DFT results

DFT-r2SCAN predicts that Te3SeO8 (space group C2, monoclinic) (external pressure of 4 GPa) has a V/N of 13.6 Å³/atom. Experiment gives Te3SeO8 (P-1) at ambient pressure a volume of 14.64 Å³/atom (diffraction).
PBEsol+DMFT predicts that A15 Mo3Ge has a largest screened d-shell local moment in the paramagnetic phase of 0.018 Bohr magnetons, a max. d-shell μ_inst of 1.748 Bohr magnetons and a quasiparticle mass renormalization of 1.105.
DFT (LDA) predicts that MgGa3 (space group Pm-3m, cubic) has a V/N of 17.2 Å³/atom.
DFT-HSE06 gives Tl3In2Cl2Br3 (space group Cm, monoclinic) (+1.2% isotropic strain within the (001) plane) a computed lowest direct bandgap of 2.573 eV, a strain energy per atom of 0.772 meV per atom and a direction-averaged in-plane stress σip (positive for tension) of 0.283 GPa.